Co6AlAgCu6 in Pm
functional: PBEsol
magnetic moment per atom: 0.69 μB per atom

Ru2CoNi2Al3 in R3m
functional: BLYP
magnetic moment per atom: 0.31 μB per atom

Sc2Fe3Si in P6_3/mmc, (10-10) surface plane, film thickness 12.7 Å
functional: HSE06
magnetic moment per atom: 1.01 μB per atom

Mn2AuN in R-3m, (11-20) surface plane, film thickness 7.2 Å
functional: HISS
magnetic moment per atom: 1.99 μB per atom

Mg6MnGa2, film, in (10-10) orientation,, with a thickness of about 14 Å, orientation given in the ordered crystal's own axes
functional: PBEsol
remark: not the ground state
magnetic moment per atom: 0.36 μB per atom

RbCrVCl6 in P312, (11-20) surface plane, film thickness 9.3 Å
functional: HSE06
magnetic moment per atom: 0.67 μB per atom

IrCo3Ni in Cm
functional: LDA
magnetic moment per atom: 1.09 μB per atom

MnTe2S6 in C2/m, freestanding sheet, 2 monolayers
functional: r²SCAN+rVV10
magnetic moment per atom: 0.33 μB per atom

MgNi5, film, in (010) orientation,, approx. thickness 11 Å, Pt instead of the outermost Ni
functional: PBEsol+SOC
magnetic moment per atom: 0.23 μB per atom

CaMnF6 in C2/m, (010) surface plane, film thickness 8.6 Å
functional: LDA
magnetic moment per atom: 0.38 μB per atom

Ti6Al2C in Fm-3m, (111) surface plane, film thickness 9.4 Å
functional: r2SCAN
magnetic moment per atom: 0.57 μB per atom

NaLi2CrO4 in I-42m, (100) surface, 10.0 Å film
functional: PBEsol
magnetic moment per atom: 0.12 μB per atom

rock-salt CrN in Fm-3m, (001) surface plane, film thickness 6.1 Å
functional: r2SCAN
remark: not the ground state
magnetic moment per atom: 1.50 μB per atom

Sr4Mn3ReSi4 in I-42m
functional: N12
magnetic moment per atom: 0.51 μB per atom

TaCrN in P31m, (10-10) surface plane, film thickness 4.4 Å
functional: HISS
magnetic moment per atom: 0.93 μB per atom

CoPt7 in Fm-3m
functional: PBEsol
magnetic moment per atom: 0.47 μB per atom

Co2Pt in C2/m, (100) surface plane, film thickness 3.9 Å
functional: PBEsol
magnetic moment per atom: 1.42 μB per atom

TiVZn4 in P4/mmm, (110) surface, 9.6 Å film
functional: PBEsol
remark: doubtful
magnetic moment per atom: 0.16 μB per atom

Ni3PdAu2Zn2 in Fmmm
functional: WC
magnetic moment per atom: 0.12 μB per atom

FePt4Pd in P4/mmm
functional: r2SCAN
magnetic moment per atom: 0.76 μB per atom

Rh2Ni3 in R-3m
functional: r2SCAN
magnetic moment per atom: 0.80 μB per atom

CoPt in P-3m1, (10-10) surface plane, film thickness 9.2 Å
functional: BEEF-vdW
remark: doubtful: the cells may differ in a second way, such as a distortion that only some of them made, so their differences needn't come from the stated change
magnetic moment per atom: 1.08 μB per atom

CeRh2Ge2 in I4/mmm
functional: LDA+SOC
remark: doubtful
magnetic moment per atom: 0.05 μB per atom

VAu3 in P63/mmc
functional: LDA
remark: not the ground state
magnetic moment per atom: 0.59 μB per atom

Co3Ni in R-3m, (11-20) surface plane, film thickness 3.7 Å
functional: r²SCAN+rVV10
magnetic moment per atom: 1.68 μB per atom

PdFe5Pt in Cm
functional: PBEsol
magnetic moment per atom: 2.05 μB per atom

Ti2Co7 in Fmmm
functional: r2SCAN
remark: doubtful
magnetic moment per atom: 1.05 μB per atom

half-Heusler ErNiSb
functional: PBEsol
magnetic moment per atom: 0.95 μB per atom

PaCl4 in I4_1/amd
functional: r2SCAN
magnetic moment per atom: 0.20 μB per atom

CrGa2Sb2 in Ibam, (010) surface, 11.7 Å film
functional: TASK
magnetic moment per atom: 0.59 μB per atom

TiPdIn in P-62m
functional: PBEsol
remark: doubtful
magnetic moment per atom: 0.05 μB per atom

EuGa4 in I4/mmm
functional: HISS
magnetic moment per atom: 1.40 μB per atom
experiment: saturation moment per atom = 1.38 μB (single crystal, in a saturating field, saturation magnetization)